Formula & Symmetry & Case & Method & Remark & Result & experimental value \\
\hline
tetragonal Li$_2$SnWO$_6$ & No. 83 & at 10 GPa & DFT (PBEsol) & doubtful & harmonic average of the effective mass of holes over crystal directions 2.902 m_e & - \\
KPbCl3 & Pm-3m & - & DFT-LDA & - & c$_{44}$ 2.65 GPa; Poisson's ratio from the Hill-averaged bulk and shear moduli 0.355; polycrystalline longitudinal elastic wave velocity v$_l$ 3.391 km s⁻¹; transverse acoustic velocity v$_T$ in polycrystalline form 1.607 km s⁻¹; elastic-constant Debye temperature T$_D$ 167.7 K & - \\
rhombohedral Pt$_3$Cu$_3$Al$_2$ & No. 166 & - & DFT (PBEsol) & - & average volume per atom 13.4 A^3/atom & - \\
cubic potassium bromide & No. 221 & - & PBE+D3(BJ) & - & ε$_s$ 7.8 & KBr (NaCl structure, Fm-3m): static permittivity 4.78 \\
cubic Cs$_4$SnS$_4$ & No. 215 & - & DFT (PBE) & doubtful: it includes the strain energy of another functional's geometry & E$_{form}$ -0.98 eV per atom & - \\
tetragonal BaPbSn$_2$O$_6$ & No. 123 & - & MACE-MPA-0 (machine-learned potential) & - & incompressibility 137 GPa & - \\
monoclinic Mg$_3$CdZn$_4$O$_8$ & No. 6 & +1.5% shear strain between [001] and [010] & DFT (PBE) & - & calculated smallest direct gap 1.233 eV & - \\
HgPbSe2 & P3m1 & - & DFT (PBE) & - & average volume per atom 36.2 A^3/atom & - \\
perovskite potassium trifluorozincate & No. 221 & -1.5% uniaxial strain along [001] & DFT (PBEsol) & doubtful & harmonic average of the effective mass of holes over crystal directions 1.093 m_e; uniaxial stress σ (positive in tension) -1.831 GPa & - \\
orthorhombic ScNiBO$_4$ & No. 26 & - & PBE+U & - & calculated E$_{CBM}$ − E$_{VBM}$ over the mesh k-points only (may exceed the true E$_g$, taken as 0 if below 0.1 eV) 3.25 eV & - \\
orthorhombic TaW$_3$S$_8$ & No. 25 & - & r2SCAN meta-GGA & doubtful: it includes the strain energy of another functional's geometry & E$_{form}$ -0.96 eV per atom & - \\
γ-molybdenum monocarbide & - & - & MS2 & - & density of states within about 0.2 eV of the Fermi energy 0.199 states/eV per atom; Fermi-surface average of v$_F$ 5.630 10⁵ m/s; directionally averaged bare plasma frequency 4.072 eV; basal-plane Drude plasma energy ħω_p 4.224 eV; c-axis Drude plasma frequency 3.750 eV; bulk resistivity × MFP, directional mean 17.59 10⁻¹⁶ Ω m² & - \\
PbGeS$_2$Se$_2$ & - & 2D sheet & DFT-LDA & - & work function Φ 6.11 eV & - \\
Re2AgGa & P4/mmm & at 8 GPa & PBE+SOC & - & density of states within about 0.2 eV of the Fermi energy 0.844 states/eV per atom; Fermi-surface average of v$_F$ 4.060 10⁵ m/s & - \\
cuprite-type argentous oxide & - & - & DFT (PBE) & - & average volume per atom 18.9 A^3/atom & volume 17.98 Å³/atom (diffraction) \\
spinel trisilicon tetranitride & - & +1.6% biaxial strain in the (001) plane & GFN1-xTB (tight binding) & - & E(ε) − E(0) 7.159 meV/atom; average in-plane stress (tensile positive) 7.734 GPa & - \\
monoclinic BiSbSeTe$_2$ & No. 12 & -1.5% biaxial strain in the (100) plane & PBE+D3 & - & average volume per atom 32.3 A^3/atom & - \\
Na2BiSbO6 & R3 & +0.5% biaxial strain in the (0001) plane & SCAN & doubtful: the cell isn't fully relaxed & conduction-band effective mass 0.44 m_e & - \\
cuprite dicopper oxide & - & - & LDA+U & - & average volume per atom 12.5 A^3/atom & volume 12.97 Å³/atom (diffraction) \\
monoclinic aluminium sulphide & No. 9 & on the lattice of Ga2S3 & r2SCAN meta-GGA & without LO-TO splitting & highest optical phonon frequency at Γ 507 1/cm & - \\
B1 lithium bromide & - & at 1.5 GPa & DFT (PBE) & - & calculated band-gap energy 5.04 eV & LiBr (Fm-3m) at ambient pressure: band gap 7.9 eV \\
tetragonal tin(IV) sulfide & No. 122 & - & r2SCAN meta-GGA & - & calculated smallest direct gap 2.025 eV & SnS2 (CdI2 type, P-3m1): smallest direct gap 2.88 eV (single crystal, forbidden direct transitions, optical absorption) \\
trigonal W$_3$VS$_5$Se$_3$ & No. 156 & - & rev-vdW-DF2 & - & net spin moment 0.06 Bohr magnetons per atom & - \\
IrTe2 & C2/m & - & DFT-LDA & doubtful: it includes the strain energy of another functional's geometry & total energy with respect to the pyrite-type structure -43.27 meV/atom & - \\